formula; symmetry; system; method; volume [Å³/atom]; measured
YO(NO3); Pcca; -; r2SCAN+D4; 12; -
La4Pd8Pt12Si12H; Pm; no spin; r²SCAN; 17; -
BaSnO3; C2/c, No. 15; -; r²SCAN; 20; BaSnO3 (Pm-3m): volume 13.87 Å³/atom (diffraction)
MgFeIr; P4/nmm, No. 129; -; r²SCAN; 15; -
ε-In2S3; -; -; HSE; 22; volume 21.83 Å³/atom (diffraction)
Sc4Zn3Al; R-3m, No. 166; -; r²SCAN; 19; -
Zr30AlSn18Si5; R-3m, No. 166; -; r²SCAN; 21; -
LaSc4Au5; P4/mmm; -; r2SCAN+rVV10; 20; -
Cu15Mg8CoO32; C2/m; -; r2SCAN+U; 11; -
Cs4Fe2O5; C2/c; -; r2SCAN+U; 23; -
LiH2SeI; P21; -; r2SCAN+D4; 24; -
La2Al2Sn; P4/mbm, No. 127; -; r²SCAN; 27; -
PbMg7Sc16O32; P-43m; -; r2SCAN0; 12; -
Mg3MoO6; R3, No. 146; -; r2SCANh; 10; -
Ba3P6O6N8; P-3; -; HSE; 13; volume 13.03 Å³/atom (297 K, diffraction)
ordered Mg0.2Zn0.8Te; I-4, No. 82; -; r2SCAN+rVV10; 29; -
ScF2; Fm-3m, No. 225; ISPIN = 1; r²SCAN; 12; -
rock-salt ScP; Fm-3m, No. 225; -; r²SCAN; 19; volume 18.74 Å³/atom (diffraction)
Ba3InN; C2/m; -; r²SCAN; 36; -
monoclinic Y2O3; C2/m; -; r²SCAN; 14; Y2O3 (Ia-3): volume 14.91 Å³/atom (diffraction)
Ca4MgAl2Si3O14; P1; -; r²SCAN; 13; -
MgTi3O; Cmcm, No. 63; -; r²SCAN; 15; -
Zn2SiO4; Pbca; -; r2SCANh; 11; Zn2SiO4 (R-3): volume 12.42 Å³/atom (diffraction)
La5Sn2Ge; Pbam; -; r2SCAN+rVV10; 33; -
chalcopyrite LiGaTe2; -; -; HSE06+D3; 28; -
LaRh6Ge3Si; P-6m2, No. 187; -; r²SCAN; 15; -
LaAgO2; R-3m, No. 166; -; r²SCAN; 19; -
Na2Sb3Te6; C2/m; -; r2SCAN+rVV10; 33; -
Mg8Hg7SiO16; C2/m, No. 12; -; B3LYP; 14; -
MgGeSb2; I-42d; -; r²SCAN; 31; -
Cd3BeSe4; I-42m, No. 121; -; r²SCAN; 25; -
Ta3GaC2; P63/mmc; -; r2SCANh; 13; -